First-principles data

compound	symmetry	case	theory	remark	result	experimental value
ZnCr2O4	Fd-3m	-	vdW-DF2	-	orientation-averaged shear modulus G 68.6 GPa; orientation-averaged Young's modulus 180 GPa; Poisson coefficient ν in the isotropic approximation 0.313; C11 235 GPa; C12 123 GPa; C13 123 GPa	-
lithium azide	C2/m, No. 12	-	optB88-vdW	-	calculated energy gap 3.6 eV	-
chromium(III) oxychloride	Pmmn, No. 59	-	optB88-vdW, Reuss's bound, as under hydrostatic pressure	-	compression modulus 31 GPa	bulk modulus 29 GPa (orthorhombic FeOCl-type layered ambient phase, single crystal, single-crystal x-ray diffraction in diamond anvil cell)
h-yttrium indium oxide	-	-	hybrid DFT (HSE06)	-	average volume per atom 14 Å3/atom	volume 13.86 Å³/atom (diffraction)
AlB2-type hafnium diboride	-	-	MACE-MPA-0 (a learned potential that was trained on PBE), at its own relaxed structure and not DFT's	-	E_f -1.0 eV/atom	formation enthalpy -328.5 kJ/mol (298 K, fluorine bomb calorimetry)
Ga4SnSe7	Pc	-	RPBE	-	average volume per atom 30 Å3/atom	volume 26.25 Å³/atom (293 K, diffraction)
perovskite KCoF3	Pm-3m	-	HSE06+D3	in its own antiferromagnetic order	magnetic moment 0.0 μ_B/atom	-
potassium triniobate	Cmcm, No. 63	-	B3LYP	-	unit-cell edge length a 3.806 Å; unit cell dimension b 21.667 Å; cell length c 9.072 Å	a = 3.799, b = 21.16, c = 8.903 Å (diffraction, on the paper's own axes)
GdNi	Cmcm, No. 63	-	rVV10	in its own antiferromagnetic order	magnetic moment 0.0 μ_B/atom	saturation moment per atom 3.7 μB (bulk magnetization)
dicalcium nitride	R3̄m, No. 166	-	OFR2, Reuss's bound, as under hydrostatic pressure	-	compression modulus 35 GPa	bulk modulus 48.9 GPa (powder, synchrotron XRD in a diamond anvil cell without pressure medium)
Ba₂V₄Te₃O₁₈	C2/c, No. 15	-	SCAN	-	E_f -2.3 eV/atom	-
calcium tungsten oxide	I4₁/a, No. 88	-	r2SCAN+D4	the highest polar mode's	transverse optical phonon frequency at the Γ point 794 cm⁻¹	-
A15 trivanadium silicide	Pm3̄n, No. 223	-	r2SCAN+D3	-	compression modulus 214 GPa	bulk modulus 176 GPa (300 K)
rutile cobalt fluoride	-	-	vdW-DF3-opt2	-	C33 198 GPa; C44 34.7 GPa; C66 83.7 GPa	-
Heusler Ru2MnSi	Fm-3m	-	vdW-DF2	in its own antiferromagnetic order	magnetic moment 0.0 μ_B/atom	-
cubic barium fluoride	-	-	SCAN	-	calculated energy gap 7.3 eV	band gap 10.6 eV (probably a direct gap, at 298 K, by two-photon absorption)
barium manganite	P6₃mc, No. 186	-	revTPSS	-	spin magnetic moment of Mn 2.23 μB	BaMnO3 (hexagonal, P63/mmc): ordered moment 3 μB (for Mn, 1.8 K)
Ba₂BiInS₅	Cmc2₁, No. 36	-	B3LYP	-	calculated energy gap 2.6 eV	band gap 1.55 eV (UV-vis-NIR optical absorption)
kyawthuite (bismuth antimonate)	-	-	HSE06+D3	of the electrons alone, at long wavelengths	refr. index 2.17; optical anisotropy Δn 0.0945	-
K3YF6	P21/c	-	r2SCAN0	-	unit-cell edge length a 6.274 Å; unit cell dimension b 6.543 Å; cell length c 10.797 Å; beta 124.20 degrees	a = 6.338, b = 6.543 Å (single crystal, single-crystal X-ray diffraction, on the paper's own axes)
Cs3Bi2I6Cl3	P-3m1	on the r2SCAN+rVV10 structure	PBE0	-	calculated energy gap 3.3 eV	optical gap 2.07 eV
iron trigallide	P4₂/mnm, No. 136	structure from r2SCAN relaxation	r2SCAN with independent particles and HSE06's gap, where absorption reaches 1 per μm	by direct transitions alone, 0.62 eV above the indirect gap	calculated optical (excitonic) gap 1.59 eV	-
YNiAl	P6̄2m, No. 189	-	BEEF-vdW, with its ensemble's spread	-	E_f -0.6 eV/atom	-
WAl4	Cm	-	B3LYP	-	unit-cell edge length a 5.290 Å; unit cell dimension b 17.966 Å; cell length c 5.265 Å; beta 100.31 degrees	-
sodium	Im3̄m, No. 229	-	BLYP	-	C33 8.0 GPa; C44 5.6 GPa; C66 5.6 GPa	C44 4.3 GPa (bcc, single crystal)
Cr₂₃C₆	Fm3̄m, No. 225	-	revTPSS	-	unit-cell edge length a 10.461 Å	a = 10.638 Å (cubic)
K₂CuNbS₄	Fddd, No. 70	-	DFT-PBEsol	-	E_f -1.1 eV/atom	-
BaTm₂ZnO₅	Pnma, No. 62	-	DFT-PBE	-	optical permittivity ε_opt 4.50	-
scandium(III) chloride	R3̄, No. 148	-	vdW-DF-cx	-	E_f -2.3 eV/atom	formation enthalpy -220.8 kcal/mol (298 K)
silver iodate	Pca2₁, No. 29	-	SCAN	-	E_f -0.4 eV/atom	formation enthalpy -41.7 kcal/mol (298 K)
cesium hexaiodostannate double perovskite	-	-	BLYP	-	average volume per atom 55 Å3/atom	volume 43.67 Å³/atom (293 K, diffraction)
CsCl-type TiFe	-	-	hybrid DFT (HSE06)	-	spin magnetic moment of Ti 1.35 μB; spin magnetic moment of Fe 2.78 μB	-